{"formula": "rhombohedral CsIBr6", "sg": "R-3", "xc": "DFT-HSE06", "strong optical absorption onset E_onset at 10 μm⁻¹ [eV]": 2.669, "reflectivity at 589 nm [%]": 19.90, "refractive index at 589 nm": 2.611, "extinction coefficient at 589 nm": 0.000}
{"formula": "CoAu2NiIn", "sg": "P3m1", "xc": "DFT-PBEsol", "magnetic moment [μ_B/atom]": 0.3}
{"formula": "Mn2Co21B6", "sg": "Fm-3m", "case": "at 6 GPa", "xc": "DFT-PBEsol", "magnetic moment [μ_B/atom]": 0.8}
{"formula": "Y2Cr2CSi2", "sg": "C2/m", "xc": "PET-OMat-S (machine-learned potential)", "Hill shear modulus [GPa]": 71.95, "E_Hill [GPa]": 180.9, "Poisson's ratio (Voigt–Reuss–Hill average)": 0.257, "longitudinal sound velocity vl (polycrystalline) [km s⁻¹]": 6.511, "polycrystalline shear wave velocity [km s⁻¹]": 3.724, "θD^el [K]": 488.8}
{"formula": "monoclinic ZrMo2S8", "sg": "C2/m", "xc": "DFT (LDA)", "remark": "doubtful: it includes the strain energy of another functional's geometry", "E_form [eV/atom]": -0.8}
{"formula": "Rh2Cu3Pt3", "sg": "C222", "case": "on the lattice of Rh2Ir3Pt3", "xc": "r²SCAN+SOC", "mean density of states in a window of roughly ±0.2 eV centred on EF [states/eV per atom]": 1.204}
{"formula": "orthorhombic Na2SnI4", "sg": "Cmmm", "xc": "DFT-r2SCAN", "remark": "doubtful", "directional harmonic mean hole mass ⟨1/mh*⟩⁻¹ [mₑ]": 1.011}
{"formula": "orthorhombic Sr2ZrSnO6", "sg": "Pmm2", "xc": "DFT-PBEsol", "D_calc [g cm⁻³]": 5.795, "average nearest-neighbour interatomic distance [Å]": 2.186, "lattice constant a [Å]": 4.107, "lattice parameter b [Å]": 8.155, "c [Å]": 4.117, "first-shell ⟨d⟩ at the Sr site [Å]": 2.793}
{"formula": "Pt5Zn3", "sg": "Pbam", "case": "on the lattice of Pt5Al3", "xc": "DFT-r2SCAN", "K0 [GPa]": 211}
{"formula": "monoclinic InSeF", "sg": "C2/m", "xc": "SCAN+rVV10", "directional harmonic mean hole mass ⟨1/mh*⟩⁻¹ [mₑ]": 0.683}
{"formula": "Sc2In2Al3N7", "sg": "Cm", "xc": "GLLB-SC", "remark": "doubtful", "directional harmonic mean hole mass ⟨1/mh*⟩⁻¹ [mₑ]": 1.219}
{"formula": "orthorhombic Y4IrSe3", "sg": "Cmmm", "xc": "rSCAN", "mean density of states in a window of roughly ±0.2 eV centred on EF [states/eV per atom]": 0.639}
{"formula": "trigonal Ir4NiCu", "sg": "P3m1", "xc": "SCAN", "E_form [eV/atom]": 0.1}
{"formula": "Cu3SbS4", "sg": "P-43m", "case": "on the lattice of Cu3AsS4", "xc": "DFT-PBEsol", "mean density of states in a window of roughly ±0.2 eV centred on EF [states/eV per atom]": 0.216}
{"formula": "rhombohedral Zr2IrCo", "sg": "R-3m", "case": "shear strain of +1.5% between the [110] and [001] directions", "xc": "DFT-HSE06", "calculated E_gap [eV]": 0.0}
{"formula": "tetragonal Ti2Ag", "sg": "I4/mmm", "xc": "PBEsol+DMFT", "maximum long-time d-shell magnetic moment in the paramagnetic phase [Bohr magnetons]": 0.095, "largest instantaneous d-shell magnetic moment [Bohr magnetons]": 1.681, "quasiparticle mass enhancement": 1.177}
{"formula": "Eu2InBi5", "sg": "I4/mmm", "xc": "DFT-PBEsol", "remark": "not the ground state", "polycrystalline shear wave velocity [km s⁻¹]": 1.227, "θD^el [K]": 133.6}
{"formula": "rhombohedral RbYbSe2", "sg": "R-3m", "case": "biaxial ε∥ = -0.5%, (0001) plane", "xc": "DFT-HSE06", "D_calc [g cm⁻³]": 5.883}
{"formula": "scheelite strontium tungsten oxide", "sg": "I41/a", "xc": "DFT-PBEsol", "mean atomic volume [Å3/atom]": 14}
{"formula": "tetragonal indium monobismuthide", "sg": "P42/mnm", "lab value": "InBi (P4/nmm): volume = 29.88 Å³/atom (diffraction)", "xc": "B1WC", "mean atomic volume [Å3/atom]": 39}
{"formula": "BeCd5O6", "sg": "P3m1", "xc": "DFT-HSE06", "electron effective mass m* [mₑ]": 0.21}
{"formula": "rhombohedral Ti6Fe7", "sg": "R-3m", "xc": "MACE-MPA-0 (machine-learned potential)", "E_form [eV/atom]": -0.2}
{"formula": "TiNiSi3", "sg": "Cmmm", "xc": "DFT-PBEsol", "mean atomic volume [Å3/atom]": 14}
{"formula": "Sr", "sg": "Im-3m", "case": "+0.75% biaxial strain in the (111) plane", "lab value": "unstrained Sr (Fm-3m): volume = 56.32 Å³/atom (diffraction)", "xc": "DFT-PBEsol", "mean atomic volume [Å3/atom]": 52}
{"formula": "monoclinic CdAl4As2P2S", "sg": "Pm", "case": "biaxial ε∥ = +1.5%, (001) plane", "xc": "optB88-vdW", "calculated lowest direct bandgap [eV]": 1.749}
{"formula": "monoclinic Al2SSeTe", "sg": "Cm", "case": "in the unit cell of Ga2SSeTe", "xc": "DFT-r2SCAN", "Hill shear modulus [GPa]": 20.14, "E_Hill [GPa]": 49.64, "Poisson's ratio (Voigt–Reuss–Hill average)": 0.232, "longitudinal sound velocity vl (polycrystalline) [km s⁻¹]": 3.978, "polycrystalline shear wave velocity [km s⁻¹]": 2.349}
{"formula": "monoclinic NaSr2Fe2N3", "sg": "C2/c", "xc": "mTASK", "max. atomic spin moment ms [Bohr magnetons]": 2.996}
{"formula": "orthorhombic copper indium ditelluride", "sg": "Pmn21", "lab value": "CuInTe2 (I-42d): volume = 29.33 Å³/atom (diffraction)", "xc": "mBEEF", "remark": "doubtful: the cell isn't fully relaxed", "mean atomic volume [Å3/atom]": 30}
{"formula": "BSc3N4", "sg": "Imm2", "xc": "DFT-PBEsol", "E_form [eV/atom]": -1.3}
{"formula": "rhombohedral CdSn3Te4", "sg": "R-3m", "xc": "PET-OMAD-S (machine-learned potential)", "E_form [eV/atom]": -0.3}
{"formula": "BaCaMg4Sb4", "sg": "Cmme", "xc": "DFT-PBEsol", "E_form [eV/atom]": -0.6}
{"formula": "Cu2CdTiSe4", "sg": "Amm2", "xc": "DFT-r2SCAN", "energy relative to the ordered I-42m structure [meV per atom]": 69.21}